[MACE-MPA-0 (machine-learned potential)] TiTaO4 in Cmmm, No. 65: cell volume per atom = 11 A^3/atom
[PET-MAD-S 1.6+D3(BJ) (machine-learned potential)] hafnium tetrachloride in P2/c, No. 13, +1% [100] uniaxial strain: strain-induced change in total energy = 0.124 meV atom⁻¹, uniaxial stress (tension positive) = 0.141 GPa
[PBE] α-cristobalite silica: C44 = 71.82 GPa, longitudinal wave speed cL in a polycrystal = 5.704 km/s, polycrystalline transverse sound velocity = 4.350 km/s, Debye temperature ΘD from the average sound velocity = 558.6 K; vs experiment: C44 67.2 GPa (single crystal, Brillouin scattering), Debye temperature 475 K (cristobalite, low-temperature limit); SiO2 (amorphous): longitudinal speed of sound 5.96 km/s (typical value for silica optical fibre), transverse speed of sound 3764 m/s (293 K)
[PBE] pyrochlore cadmium pyroantimonate: cell volume per atom = 13 A^3/atom
[PBEsol] Co2NBr in P3m1, No. 156 (remark: doubtful): cell volume per atom = 13 A^3/atom
[PBEsol] GaInPSb in R3m, No. 160, -1.5% isotropic strain within the (0001) plane: softest optical mode frequency at q = 0 (negative if unstable) = 46.60 1/cm
[SevenNet-l3i5 (machine-learned potential)] CdK4P2 in R-3m, No. 166, +0.8% [11-20] uniaxial strain: cell volume per atom = 37 A^3/atom
[LDA] AlBN2 in P3m1, No. 156 (remark: doubtful: it includes the strain energy of another functional's geometry): E_f = -1.0 eV per atom
[MACE-MPA-0+D3(BJ) (machine-learned potential)] Zn3Mg2O5 in I-4m2, No. 119: cell volume per atom = 12 A^3/atom
[SevenNet-l3i5 (machine-learned potential)] Ga3In4As7 in R3m, No. 160, R3m atomic arrangement with 43% mixed pairs: E_f = -0.3 eV per atom
[r2SCAN] TaWC2 in P4/mmm: electronic density of states near the Fermi level (within about 0.2 eV) = 0.382 states/eV per atom, mean magnitude of the group velocity on the Fermi surface = 8.796 10⁵ m/s
[PBEsol] Co3Pd in R-3m, -1% biaxial strain in the (0001) plane: lattice parameter a = 2.531 Å, lattice constant c = 24.79 Å, mass per unit volume = 10.26 g/cm^3, mean nearest-neighbour (NN) spacing = 2.454 Å, smallest first-neighbour distance of palladium = 2.531 Å, d_max from Pd to its first coordination shell = 2.634 Å